Calculated properties

Calculations on triclinic CoLiSO₄F in #2 with r2SCAN yield a maximum atom-resolved spin moment of 2.669 μB.
Calculations on Pd substituting for Cu (PdCu) in hexagonal Al₃CuNb₂ in #194 (16.7% Pd) with r2SCAN+SOC yield a density of states N(E) averaged over approximately EF ± 0.4 eV of 0.332 states/eV per atom.
With HISS, we obtain for rhombohedral TeSe₂ in #166 a theoretical lowest direct bandgap of 0.746 eV.
Calculations on tetragonal GaAlCuLiSe₄ in #82 with SCAN+rVV10 yield a volume per atom of 21.9 Å³/atom.
Calculations on In substituting for Al (InAl) in normal spinel Al₂MgO₄ (1 in 16) with GW (G0W0@r2SCAN) yield a theoretical largest gap near EF of 7.354 eV and a theoretical E_LUMO − E_HOMO of 7.354 eV.
Calculations on a neutral Ba vacancy defect (VBa) (8-fold site) in tetragonal Ti₂Ba₂O₅ in #123 (36-atom cell) with SCAN+rVV10 yield a density of states N(E) averaged over approximately EF ± 0.4 eV of 0.380 states/eV per atom.
With r2SCAN, we obtain for Sr substituting for Ba (next to 3 O) in Ba6IrO2 in C2/m (1 in 18) a lattice constant a of 14.98 Å, a b-axis length of 4.410 Å, a lattice parameter c of 12.21 Å, an average distance from the impurity site to the 3 nearest atoms of 2.430 Å and a relative change in volume per atom of -1.492 %.
Calculations on a neutral Ba vacancy in BaLa2Te4 in Cmcm (28-atom cell) with revPBE0 yield a theoretical largest gap near EF of 2.223 eV and a theoretical E_LUMO − E_HOMO of 2.223 eV.
With r2SCAN+rVV10, we obtain for a neutral Sr vacancy (site 1 of 2) in Sr3VN3 in Cmcm (28-atom cell) a cell spin magnetic moment of 2 μB and a maximum atom-resolved spin moment of 0.466 μB.
With SevenNet-l3i5 (machine-learned potential), we obtain for In substituting for Ta (InTa) in orthorhombic TaLaO₄ (1 in 4) a substitution energy E_sub of 7.83 eV.
Calculations on Sb substituting for S (site 1 of 2) in 4Hb-TaS2 in P63/mmc (1 in 24) with rVV10 yield a density of states N(E) averaged over approximately EF ± 0.4 eV of 0.548 states/eV per atom.
Calculations on Co substituting for Mg in antifluorite Mg2Ge in Fm-3m (1 in 32) with DD-r2SCANH yield a theoretical largest gap near EF of 0.614 eV, a theoretical E_LUMO − E_HOMO of 0.614 eV, a cell spin magnetic moment of 3 μB and a maximum atom-resolved spin moment of 2.195 μB. In experiments on undoped Mg2Ge (Fm-3m), the band gap is 0.53 eV (300 K, indirect).
With HSE06, we obtain for a (100)-oriented monoclinic ordered PdGe₀.₅Si₀.₅ surface in #4 (14.8 Å film) a density of states N(E) averaged over approximately EF ± 0.2 eV of 0.262 states/eV per atom.
Calculations on tetragonal VTi₄N₄ in #87 with r2SCAN yield a density of states N(E) averaged over approximately EF ± 0.4 eV of 0.423 states/eV per atom.
Calculations on monoclinic Zn₃Sr₄SF₁₃ in #6 (close pair) with MACE-MPA-0 (machine-learned potential) yield a defect–defect interaction energy (negative if attractive) of -0.848 eV.
With PBEsol, we obtain for N substituting for O (site 3 of 5) in MgCrO4 in C2/m (1 in 32) a cell spin magnetic moment of 1 μB and a maximum atom-resolved spin moment of 0.497 μB.
With r2SCAN, we obtain for TlSe-type InKS₂ a volume per atom of 25.6 Å³/atom. As measured, InKS2 (C2/c) has a volume of 27.91 Å³/atom (diffraction).
With HSE06, we obtain for Ti4Nb12GaB15 in Fmm2 a density of states N(E) averaged over approximately EF ± 0.4 eV of 0.232 states/eV per atom.
Calculations on a (001)-oriented pyrite-type FeTe₂ surface (6.2 Å film) with PBEsol+DMFT yield a maximum long-time d-shell magnetic moment in the paramagnetic phase of 1.599 μB and a maximum equal-time d-shell moment of 2.128 μB.
Calculations on a (001)-oriented epsilon-SnCu₃ surface in #59 (9.6 Å film) with r2SCAN yield an electron work function of 4.43 eV.
With r2SCAN, we obtain for a (001)-oriented B1 CdO surface (21.2 Å film) an average nearest-neighbor distance ⟨dNN⟩ of 2.359 Å, a film thickness t from the outermost nuclear positions of 18.93 Å and a shortest interatomic contact of 2.350 Å.
With r2SCAN+rVV10, we obtain for the neutral Cd self-interstitial (Cdᵢ) in orthorhombic ZnCd₄S₄Te in #44 (30-atom cell) a theoretical largest gap near EF of 0.459 eV and a theoretical E_LUMO − E_HOMO of 0.000 eV.
Calculations on the (010) surface of Cu2SnS3 in Imm2 (11.4 Å film) with r2SCAN+SOC yield a surface energy σ of 0.36 J m⁻².
Calculations on tetragonal AlNi₂Hf₂Sb in #122 with r2SCAN yield an arithmetic mean of the Voigt and Reuss shear moduli of 87.52 GPa, a Young's modulus E in the Hill approximation of 217.1 GPa, an elastic constant C11 of 267.8 GPa, an elastic constant C12 of 77.56 GPa, an elastic constant C13 of 75.31 GPa and an elastic constant C33 of 261.4 GPa.
Calculations on cubic In₂SrO₄ in #227 with HSE06 yield a longitudinal sound speed in the polycrystalline material of 5.436 km s⁻¹, a shear sound speed (polycrystalline) of 2.411 km s⁻¹ and an elastic Debye temperature θD of 327.8 K.
Calculations on the (010) surface of MnZnF4 in P21/c (9.6 Å film) with HSE06 (remark: not the ground state) yield a maximum atom-resolved spin moment of 4.657 μB.
Calculations on UMoC2 in Pnma with HSE06 yield a density of states N(E) averaged over approximately EF ± 0.4 eV of 0.496 states/eV per atom.
With Hartree-Fock, we obtain for rhombohedral WMn₃O₆ in #148 (remark: not the ground state) a theoretical largest gap near EF of 11.69 eV and a theoretical E_LUMO − E_HOMO of 11.69 eV.
With PBEsol, we obtain for a (001)-oriented tetragonal AuPtW surface in #129 (12.3 Å film) (remark: doubtful) an electron work function of 5.17 eV.
With rVV10, we obtain for an isolated sheet of monoclinic Ga₃In₃S₂Te₄ in #8 (3 layers) a theoretical lowest direct bandgap of 0.702 eV.
With r2SCAN+SOC, we obtain for a neutral La vacancy defect (VLa) in tetragonal AlY₂LaC in #123 (40-atom cell) a density of states N(E) averaged over approximately EF ± 0.4 eV of 0.625 states/eV per atom.
With r2SCAN, we obtain for Pd substituting for Ni (PdNi) (site 2 of 2) in hexagonal SnInNi₆ in #187 (1 in 18) a substitution energy E_sub of -0.25 eV.